DFT results

HSE06 gives orthorhombic Hf2Zr2SiC2 (space group #63) a mean atomic volume of 16 Å3/atom.
vdW-DF3-opt2 predicts that Ta5W3 (space group Im-3m) has a mean atomic volume of 17 Å3/atom.
r2SCAN+rVV10 predicts that trigonal Hf2PdNi3Al2 (space group #156) has a mean atomic volume of 15 Å3/atom.
r2SCAN gives tetragonal ScZrGe (space group #129) a mean atomic volume of 21 Å3/atom.
PBEsol gives PrGeSi (space group Imma) a mean atomic volume of 20 Å3/atom.
PET-MAD-S 1.6 (machine-learned potential) gives A15 Ta a mean atomic volume of 18 Å3/atom. In experiments on Ta (P-421m), the volume is 18.44 Å³/atom (295 K, diffraction).
PBEsol predicts that tetragonal NbTe4 (space group #124) has a mean atomic volume of 28 Å3/atom. Experimentally, it has a volume of 28.88 Å³/atom (diffraction).
HSE06 gives orthorhombic FeCo2B4 (space group #71) (remark: doubtful) a mean atomic volume of 8 Å3/atom.